Calculated properties

AlBAs2 (P-4m2), -0.5% uniaxial strain along [100] by DFT-PBEsol => bulk elastic modulus 97 GPa
ordered Na₀.₅Li₁.₅O (Pn3̄m, no. 224) by DFT-PBEsol => bulk elastic modulus 71 GPa
Ba₃ZnCd₂ (P3̄m1, no. 164) by PET-OMAD-S (machine-learned potential) => bulk elastic modulus 23 GPa
GaBAs₂ (P4̄m2, no. 115) by DFT-PBEsol => bulk elastic modulus 97 GPa
Ga₃BP₄ (P4̄3m, no. 215) by PET-OMat-S (machine-learned potential) => bulk elastic modulus 90 GPa
cubic ScN by DFT-PBEsol => bulk elastic modulus 215 GPa; vs lab value: bulk modulus 221 GPa (powder, synchrotron XRD in a diamond anvil cell to 53.9 GPa)
hexagonal InN, (0001) biaxial strain, ε = +3% by DFT-PBEsol => bulk elastic modulus 113 GPa; vs lab value: unstrained InN (P63mc): bulk modulus 126 GPa (powder)
α-MoB2 (P6/mmm), at 10 GPa by PET-OMAD-S (machine-learned potential) => bulk elastic modulus 289 GPa; vs lab value: MoB2 (P6/mmm): bulk modulus 317 GPa (powder, synchrotron XRD in a diamond anvil cell to 32.1 GPa)
rock-salt CaS (Fm-3m), -0.75% biaxial strain in the (001) plane by DFT-PBEsol => bulk elastic modulus 65 GPa; vs lab value: CaS (Fm-3m): bulk modulus 64 GPa (high-pressure equation of state)
NaLaS₂ (R3̄m, no. 166) by DFT-PBEsol => bulk elastic modulus 42 GPa
ordered Rb₀.₇₅K₀.₂₅H (Pm3̄m, no. 221) by DFT-PBEsol => bulk elastic modulus 13 GPa
zinc-blende BeSe, under 12 GPa by DFT (LDA) => bulk elastic modulus 128 GPa; vs lab value: BeSe (zinc blende (B3), F-43m) at ambient pressure: bulk modulus 92.2 GPa (powder, 300 K)
rock-salt AgCl (Fm-3m) by DFT-PBEsol => bulk elastic modulus 57 GPa; vs lab value: bulk modulus 44 GPa
ordered HgS₀.₅Te₀.₅ (R3m, no. 160) by DFT-PBEsol => bulk elastic modulus 48 GPa
B₂AsN (P4̄m2, no. 115) by PET-OMAD-S (machine-learned potential) => bulk elastic modulus 196 GPa
CaCN2 (R-3m), +1.6% biaxial strain in the (0001) plane by DFT-PBEsol => bulk elastic modulus 68 GPa
TiNb₃ (P4/mmm, no. 123) by DFT-PBEsol => bulk elastic modulus 161 GPa
GaInAs2 (R-3m) by DFT-PBEsol => bulk elastic modulus 76 GPa
rock-salt MgS (Fm-3m) by DFT-PBE => bulk elastic modulus 74 GPa; vs lab value: bulk modulus 78.9 GPa
rock-salt CsH by DFT-PBE => bulk elastic modulus 9 GPa; vs lab value: bulk modulus 8 GPa (powder, high-pressure X-ray diffraction)
zinc-blende SiC, [111] axis strained uniaxially by +4.5% by DFT-PBEsol => bulk elastic modulus 189 GPa; vs lab value: unstrained SiC (β (cubic), F-43m): bulk modulus 224 GPa
TiW₂ (P3̄m1, no. 164) by MACE-MPA-0 (machine-learned potential) => bulk elastic modulus 253 GPa
fluorite-type PtGa₂ (Fm3̄m, no. 225) by DFT-PBE => bulk elastic modulus 109 GPa
T2-MgAl2C2 (P-3m1), -1% uniaxial strain along [11-20] by DFT-PBEsol => bulk elastic modulus 141 GPa
L12 Pd₃Pb by DFT (LDA) => bulk elastic modulus 177 GPa
B1 ZrC, under 3 GPa by DFT-PBEsol => bulk elastic modulus 249 GPa; vs lab value: ZrC (rock salt, Fm-3m) at ambient pressure: bulk modulus 223 GPa (single crystal, from measured single-crystal elastic constants)
Co2P (Fm-3m) by SevenNet-0 (machine-learned potential) => bulk elastic modulus 202 GPa
3C-GaP by DFT-PBEsol => bulk elastic modulus 85 GPa; vs lab value: bulk modulus 89.8 GPa (adiabatic, ultrasonic)
CaYGeH (P6̄m2, no. 187) by PET-OMAD-S (machine-learned potential) => bulk elastic modulus 55 GPa
NbMoGe₄ (P4/mmm, no. 123) by PET-OMat-S (machine-learned potential) => bulk elastic modulus 139 GPa
Rb₄BrF₃ (Pm3̄m, no. 221) by DFT-PBEsol => bulk elastic modulus 20 GPa
NiCuAl (P3m1, no. 156) by SevenNet-0 (machine-learned potential) => bulk elastic modulus 146 GPa